DFT results

AsBi₃ (Cm)
functional: optB88-vdW
D(E) averaged from about 0.2 eV below to about 0.2 eV above EF: 0.270 states/eV per atom
⟨vF⟩: 7.068 10⁵ m/s

Ru₃Si₂ (P6̄m2)
functional: r2SCAN+rVV10
D(E) averaged from about 0.2 eV below to about 0.2 eV above EF: 0.926 states/eV per atom

V₂Se₅ (I4/mmm), at 2 GPa
functional: r²SCAN
D(E) averaged from about 0.2 eV below to about 0.2 eV above EF: 0.670 states/eV per atom

TaNb3C4 (P3m1), on the lattice of TaNb3N4
functional: GGA-PBE
D(E) averaged from about 0.2 eV below to about 0.2 eV above EF: 0.644 states/eV per atom

HgPtO2 (R-3m)
functional: GGA-PBEsol
D(E) averaged from about 0.2 eV below to about 0.2 eV above EF: 0.858 states/eV per atom
⟨vF⟩: 3.599 10⁵ m/s

LuTiAl₂O₆ (P4/mmm), at 2.5 GPa
functional: GGA-PBE
D(E) averaged from about 0.2 eV below to about 0.2 eV above EF: 0.304 states/eV per atom
spin polarisation near the Fermi level: 100 %
highest spin moment of any atom: 0.982 μB

α-elemental tantalum
functional: r²SCAN
D(E) averaged from about 0.2 eV below to about 0.2 eV above EF: 1.256 states/eV per atom
⟨vF⟩: 6.176 10⁵ m/s
Drude plasma energy ħω_p averaged over directions: 8.855 eV
orientation-averaged ρλ product: 4.337 10⁻¹⁶ Ω m²
experiment: plasma energy = 7.2 eV (295 K, Drude fit)

rock salt hafnium(III) nitride (Fm3̄m)
functional: r²SCAN
D(E) averaged from about 0.2 eV below to about 0.2 eV above EF: 0.291 states/eV per atom
⟨vF⟩: 11.27 10⁵ m/s

IrPt2NiSi2 (R-3m), at 2 GPa
functional: revPBE
D(E) averaged from about 0.2 eV below to about 0.2 eV above EF: 0.613 states/eV per atom

LaPd₅ (P6/mmm)
functional: vdW-DF-C09
D(E) averaged from about 0.2 eV below to about 0.2 eV above EF: 0.809 states/eV per atom

MoReS₃Se (P3m1)
functional: LDA
D(E) averaged from about 0.2 eV below to about 0.2 eV above EF: 0.600 states/eV per atom
highest spin moment of any atom: 0.000 μB

Ga₂AlBSb₄ (R3m)
functional: GGA-PBEsol
D(E) averaged from about 0.2 eV below to about 0.2 eV above EF: 0.040 states/eV per atom

Cd5SeTe4 (I4/mmm), at 4 GPa
functional: GGA-PBEsol
D(E) averaged from about 0.2 eV below to about 0.2 eV above EF: 0.403 states/eV per atom

Fe₂CoPd (P4/mmm), +4.5% shear strain between [100] and [001]
functional: WC
D(E) averaged from about 0.2 eV below to about 0.2 eV above EF: 0.972 states/eV per atom
⟨vF⟩: 3.499 10⁵ m/s
spin polarisation near the Fermi level: -62.44 %
highest spin moment of any atom: 2.731 μB

elemental iron (Fm3̄m)
functional: GGA-PBE
remark: doubtful
D(E) averaged from about 0.2 eV below to about 0.2 eV above EF: 1.717 states/eV per atom
⟨vF⟩: 3.579 10⁵ m/s
Hill-averaged shear modulus GH: 177.4 GPa
modulus of elasticity (Hill average): 442.4 GPa
C11: 433.2 GPa
C12: 219.7 GPa
experiment: Fe (Im-3m): shear modulus = 81 GPa (industrial pure iron); Fe (cubic): Young's modulus = 205.87 GPa (298 K)

RhCo (P6̄m2)
functional: r²SCAN
D(E) averaged from about 0.2 eV below to about 0.2 eV above EF: 0.817 states/eV per atom
⟨vF⟩: 4.473 10⁵ m/s
spin polarisation near the Fermi level: -50.02 %
highest spin moment of any atom: 2.127 μB

Ir₄SiPd (P6̄m2)
functional: GGA-PBE
remark: doubtful
D(E) averaged from about 0.2 eV below to about 0.2 eV above EF: 0.856 states/eV per atom

WVP₂Br₂ (P6̄m2)
functional: GGA-PBE
remark: doubtful
D(E) averaged from about 0.2 eV below to about 0.2 eV above EF: 0.847 states/eV per atom

titanium(III) nitride
functional: r²SCAN
D(E) averaged from about 0.2 eV below to about 0.2 eV above EF: 0.411 states/eV per atom
⟨vF⟩: 7.248 10⁵ m/s
Hill-averaged shear modulus GH: 201.8 GPa
modulus of elasticity (Hill average): 494.6 GPa
C11: 621.5 GPa
C12: 139.6 GPa
experiment: shear modulus = 210 GPa (polycrystal, 298 K), Young's modulus = 450 GPa (298 K), C11 = 625 GPa (cubic), C12 = 165 GPa (cubic)

PdMoSe₄ (P2/m)
functional: rev-vdW-DF2
D(E) averaged from about 0.2 eV below to about 0.2 eV above EF: 0.685 states/eV per atom

ZrNb₃Al₂C₂ (P3m1)
functional: SCAN
D(E) averaged from about 0.2 eV below to about 0.2 eV above EF: 0.371 states/eV per atom

FeB-type YPt, +1.2% uniaxial strain along [001]
functional: GGA-PBEsol
D(E) averaged from about 0.2 eV below to about 0.2 eV above EF: 0.591 states/eV per atom
strain-induced change in total energy: 0.857 meV per atom
uniaxial stress (+ tensile, − compressive): 1.177 GPa

WVS₄ (P6̄m2), -3% biaxial strain in the (0001) plane
functional: SCAN
D(E) averaged from about 0.2 eV below to about 0.2 eV above EF: 0.132 states/eV per atom
spin polarisation near the Fermi level: -41.77 %
highest spin moment of any atom: 0.927 μB

BaAs₂ (P6/mmm)
functional: PBE+D3
D(E) averaged from about 0.2 eV below to about 0.2 eV above EF: 0.476 states/eV per atom

ordered W₀.₅Mo₀.₅N (P3m1), -2% biaxial strain in the (10-10) plane
functional: r²SCAN
D(E) averaged from about 0.2 eV below to about 0.2 eV above EF: 0.651 states/eV per atom

Co₂AsI, two-dimensional structure
functional: LDA
D(E) averaged from about 0.2 eV below to about 0.2 eV above EF: 0.965 states/eV per atom

SnCuO₂, two-dimensional structure, +2.4% uniaxial strain in its plane, at right angles to a shortest lattice vector, other dimensions held
functional: PBE+D3(BJ)
remark: doubtful
D(E) averaged from about 0.2 eV below to about 0.2 eV above EF: 0.242 states/eV per atom
strain-induced change in total energy: 4.719 meV per atom

TaNbC2 (P-6m2)
functional: GGA-PBE
D(E) averaged from about 0.2 eV below to about 0.2 eV above EF: 0.433 states/eV per atom
⟨vF⟩: 6.176 10⁵ m/s

PtSn4-type IrSn₄, +1.5% biaxial strain in the (001) plane, other dimensions held
functional: GGA-PBEsol
D(E) averaged from about 0.2 eV below to about 0.2 eV above EF: 0.435 states/eV per atom
mean in-plane stress σ∥ (positive = tensile): 2.488 GPa

rutile MoO2 (P42/mnm)
functional: PW91
D(E) averaged from about 0.2 eV below to about 0.2 eV above EF: 0.360 states/eV per atom
spin polarisation near the Fermi level: 43.38 %
highest spin moment of any atom: 1.608 μB

ordered InP₀.₅Sb₀.₅ (R3m), -2% biaxial strain in the (0001) plane
functional: GGA-PBE
D(E) averaged from about 0.2 eV below to about 0.2 eV above EF: 0.060 states/eV per atom
strain-induced change in total energy: 7.641 meV per atom
mean in-plane stress σ∥ (positive = tensile): -2.010 GPa

FeNiB2 (Pmc21), -1.6% uniaxial strain along [010]
functional: LDA
remark: doubtful
D(E) averaged from about 0.2 eV below to about 0.2 eV above EF: 0.234 states/eV per atom